Simulation summary

revTPSS run on ordered Ta0.75Nb0.25Ru (#139), +1.6% uniaxial strain along [110] finished: calculated bandgap = 0.00 eV
GFN1-xTB (tight binding) run on niobium trisulfide-I (#2) finished: calculated minimum direct band gap = 0.552 eV; vs observed: NbS3 (type II, P21/m): band gap = 0.38 eV (Peierls gap 2Δ of the charge-density-wave state)
MS1 run on Ag4Pd2Ti (#12) finished: calculated bandgap = 0.00 eV
DFT-r2SCAN run on ReCa2O4 (#139) finished: E_form = -2.44 eV/atom
B1WC run on Cs2LiYI6 (Fm-3m), +2% uniaxial strain along [110], other dimensions held finished: calculated minimum direct band gap = 4.002 eV, elastic strain energy = 1.091 meV/atom, uniaxial stress σ (positive in tension) = 0.496 GPa
DFT-r2SCAN run on Ga2ZnCuAu4 (#123), on the lattice of Rh4CuZnGa2 finished: nearest-neighbor distance averaged over all atoms = 2.580 Å, mean distance between the gold site and the 8 closest atoms = 2.582 Å
DFT (LDA) run on Fr2AsOF5 (#107) finished: polycrystalline shear modulus in the Voigt-Reuss-Hill approximation = 6.59 GPa, Young's modulus E in the Hill approximation = 18.09 GPa, stiffness matrix element C11 = 32.67 GPa, stiffness matrix element C12 = 18.87 GPa, stiffness matrix element C13 = 19.37 GPa
PET-OMat-S (machine-learned potential) run on AgAu4La (#216) finished: polycrystalline shear modulus in the Voigt-Reuss-Hill approximation = 19.32 GPa, Young's modulus E in the Hill approximation = 54.45 GPa, stiffness matrix element C11 = 126.0 GPa, stiffness matrix element C12 = 86.74 GPa, stiffness matrix element C44 = 19.13 GPa, Voigt-Reuss-Hill Poisson ratio ν_VRH = 0.409
DFT-PBEsol run on orthorhombic lead(II) bromide finished: volume = 29.8 Å³/atom; vs observed: volume = 30.32 Å³/atom (diffraction)
r2SCAN+D3(BJ) run on 3R-TaS2 (R3m), -0.5% uniaxial strain along [1-100] finished: density of electronic states g(E) within roughly 0.2 eV on either side of the Fermi level = 0.742 states/eV per atom, average Fermi velocity = 2.711 10⁵ m/s, elastic strain energy = 0.297 meV/atom, uniaxial stress σ (positive in tension) = -0.933 GPa
HSE06+D3 run on dibromogermane (#15) finished: volume = 25.0 Å³/atom
DFT-PBEsol run on Ir3Ba2O8 (#12), +2.4% biaxial strain in the (001) plane (remark: doubtful: the average over energy may be far from the value at the Fermi level itself, and can even change the other way) finished: density of electronic states g(E) within roughly 0.4 eV on either side of the Fermi level = 0.474 states/eV per atom
MACE-MPA-0 (machine-learned potential) run on 87R-silicon carbide, +1.5% uniaxial strain along [1-100], other dimensions held finished: elastic strain energy = 3.324 meV/atom, uniaxial stress σ (positive in tension) = 6.701 GPa
DFT-PBEsol run on MoRu2 (C2/m), +1% uniaxial strain along [100] finished: volume = 14.0 Å³/atom
DFT-HSE06 run on SnCdCs2TeSe3 (#8), on the lattice of Cs2ZnSnTeSe3 (remark: doubtful) finished: average electron effective mass = 0.53 mₑ
TM run on Lu2AsTe (P63/mmc) finished: density of electronic states g(E) within roughly 0.4 eV on either side of the Fermi level = 0.383 states/eV per atom
PET-OMat-S (machine-learned potential) run on In3Ga4AlAs8 (Pm), -1% biaxial strain in the (010) plane finished: volume = 25.6 Å³/atom
MACE-MPA-0 (machine-learned potential) run on CuIn4ScO8 (F-43m) finished: E_form = -1.83 eV/atom
DFT-PBEsol run on bismuth oxide iodide, 2D form, +1.5% biaxial strain in its plane finished: valence band maximum below the vacuum level = 6.40 eV
PBEsol+DMFT run on Re3Fe3Ga2 (Pmmm) finished: max. long-lived d moment (PM state) = 2.082 μ_B, largest equal-time local magnetic moment of any d shell = 2.464 μ_B
DFT-r2SCAN run on Pb7Se3Te4 (#166), R-3m order with 29% unlike pairs finished: calculated minimum direct band gap = 0.888 eV
DFT-HSE06 run on ordered Sn0.8Ge0.2Te (#79), +3% biaxial strain in the (001) plane finished: calculated bandgap = 0.87 eV
SevenNet-l3i5 (machine-learned potential) run on NiPtSr2O6 (#148), -1.5% biaxial strain in the (11-20) plane finished: volume = 12.6 Å³/atom
DFT-r2SCAN run on cubic perovskite MoPbO3 (#221) finished: calculated bandgap = 0.00 eV
SOGGA11 run on TiNaCs2Cl6 (#225), at 6 GPa (remark: doubtful: the average over energy may be far from the value at the Fermi level itself, and can even change the other way) finished: density of electronic states g(E) within roughly 0.2 eV on either side of the Fermi level = 0.800 states/eV per atom
mBEEF run on LaAu2ZnGe (P4/nmm), on the lattice of LaAu2ZnSn (remark: doubtful) finished: density of electronic states g(E) within roughly 0.2 eV on either side of the Fermi level = 0.383 states/eV per atom
DFT-PBEsol run on Ag2KPCl6 (#146) finished: mh* (harmonic average over directions) = 2.169 mₑ
DFT-r2SCAN run on RhRu4 (#87) finished: volume = 13.6 Å³/atom
rev-vdW-DF2 run on 1T-WS2 (P-3m1) finished: volumetric mass density = 7.682 g/cm³, nearest-neighbor distance averaged over all atoms = 2.429 Å, length of lattice vector a = 3.204 Å, unit-cell edge length c = 6.029 Å, mean distance between the tungsten site and the 6 closest atoms = 2.429 Å; vs observed: WS2 (C7, P63/mmc): density = 7.5 g/cm³
DFT-r2SCAN run on NaAgCdSeS (P3m1), -1.5% uniaxial strain along [1-100] finished: mean transverse strain ε_trans = 0.521 %
DFT-PBEsol run on AlTiO3 (#62) finished: density of electronic states g(E) within roughly 0.4 eV on either side of the Fermi level = 0.431 states/eV per atom, spin polarization near EF = 97.03 %, largest local magnetic moment (spin contribution) = 0.906 μ_B
DFT-r2SCAN run on Nb5Se3S (#8) finished: density of electronic states g(E) within roughly 0.2 eV on either side of the Fermi level = 0.510 states/eV per atom